| Crystal | Symmetry | System | Method | Remark | Result | expt. |
|---|---|---|---|---|---|---|
| Sb2S2Se | R-3m | - | optB88-vdW | doubtful: it includes the strain energy of another functional's geometry | formation enthalpy -0.30 eV atom⁻¹ | - |
| ordered Sn0.25Ge0.75O2 | #12 | +2% [100] uniaxial strain | r2SCAN | - | effective mass of electrons 0.24 m_e | - |
| CuNiAl | P3m1 | - | MS-B86bl | - | volume 12.4 A^3/atom | - |
| Ag1 Au3 Sb1 | #15 | - | r2SCAN | - | density of electronic states g(E) within roughly 0.2 eV on either side of the Fermi level 0.338 states/eV per atom; polycrystalline shear modulus in the Voigt-Reuss-Hill approximation 7.79 GPa; E_Hill 22.80 GPa; ν_VRH 0.462; polycrystalline longitudinal elastic wave velocity vl 2.789 km s⁻¹; transverse acoustic velocity vT in polycrystalline form 0.737 km s⁻¹ | - |
| Sb1 Si1 | #160 | - | LDA | - | density of electronic states g(E) within roughly 0.2 eV on either side of the Fermi level 0.055 states/eV per atom; polycrystalline shear modulus in the Voigt-Reuss-Hill approximation 23.05 GPa; E_Hill 56.31 GPa; elastic stiffness c11 110.9 GPa; elastic stiffness c12 30.38 GPa; elastic stiffness c13 16.24 GPa | - |
| Au7 Cu1 Pd1 | #149 | - | r2SCAN | - | calculated bandgap energy 0.00 eV | - |
| Zr3FeSe6 | R-3 | - | PBEsol | - | density of electronic states g(E) within roughly 0.2 eV on either side of the Fermi level 0.594 states/eV per atom; degree of spin polarisation around EF -50.30 %; highest spin magnetic moment among all atomic sites 2.607 Bohr magnetons | - |
| B1 S1 | #164 | - | PET-OMAD-S+D3(BJ) (machine-learned potential) | - | elastic stiffness c11 316.4 GPa; elastic stiffness c12 33.46 GPa; elastic stiffness c13 18.95 GPa; elastic stiffness c33 41.75 GPa; elastic stiffness c44 -7.09 GPa | - |
| Al1 Pu3 | #99 | - | HSE06 | - | calculated bandgap energy 0.00 eV | - |
| C4H7N3Te2 | #14 | - | rVV10 | - | lowest zone-center optical phonon frequency (negative if imaginary) 19.22 cm-1 | - |
| O2 V1 | #42 | lattice fixed to that of TaO2 | LDA+U | - | density of electronic states g(E) within roughly 0.2 eV on either side of the Fermi level 0.273 states/eV per atom; ⟨vF⟩ 2.660 10⁵ m/s; degree of spin polarisation around EF 69.87 %; highest spin magnetic moment among all atomic sites 1.108 Bohr magnetons | - |
| Al2 In3 N2 P3 | #160 | -1% (0001) biaxial strain | r2SCAN | - | volume 19.0 A^3/atom | - |
| Ag1 Ca1 La1 S2 Se1 | #63 | - | r2SCAN | doubtful | mh* (harmonic average over directions) 1.029 m_e | - |
| 2H-TaSe2 | - | +2.4% [1-100] uniaxial strain | r2SCAN | - | density of electronic states g(E) within roughly 0.2 eV on either side of the Fermi level 0.788 states/eV per atom | - |
| defect chalcopyrite MnGa2Se4 | - | +1% [001] uniaxial strain, lateral dimensions fixed | LDA | - | highest spin magnetic moment among all atomic sites 4.246 Bohr magnetons | unstrained MnGa2Se4 (I-4): ordered moment = 4.8 μB (for Mn, neutron powder diffraction at 4.2 and 3 K) |
| NbVN2 | Pmm2 | +1.5% uniaxial strain along [010], other dimensions held | SevenNet-0 (machine-learned potential) | - | strain energy Es 3.251 meV per atom; applied uniaxial stress (σ > 0 for tension) 6.880 GPa | - |
| C2 Pb1 Si1 | #25 | pressurized to 2 GPa | LDA | doubtful | ⟨vF⟩ 6.935 10⁵ m/s | - |
| B1 Mn2 | #140 | +3% [100] uniaxial strain | BEEF-vdW | - | volume 8.9 A^3/atom | unstrained B1 Mn2 (I4/mcm): volume = 9.29 Å³/atom (diffraction) |
| Ge3 In4 Pb1 Te4 | #6 | +1.5% (001) biaxial strain | r2SCAN+D3(BJ) | - | longest Ge–neighbour distance in the first coordination sphere 2.769 Å; out-of-plane strain ε⊥ for the (001) orientation -1.014 % | - |
| ordered SnS0.25Se0.5Te0.25 | #119 | - | TPSS | doubtful: it includes the strain energy of another functional's geometry | formation enthalpy -0.41 eV atom⁻¹ | - |
| L12 FePd3 | #221 | nonmagnetic calculation | WC | - | volume 13.7 A^3/atom | - |
| SrCaMgGa7 | P-4m2 | - | PBEsol | - | formation enthalpy -0.40 eV atom⁻¹ | - |
| Mo1 Pt3 Si5 | #156 | - | r2SCAN | - | volume 16.3 A^3/atom | - |
| Pt7 Zr1 | #225 | - | PET-OMAD-S (machine-learned potential) | - | polycrystalline longitudinal elastic wave velocity vl 4.199 km s⁻¹; transverse acoustic velocity vT in polycrystalline form 1.994 km s⁻¹; θD from the mean sound velocity 268.2 K | - |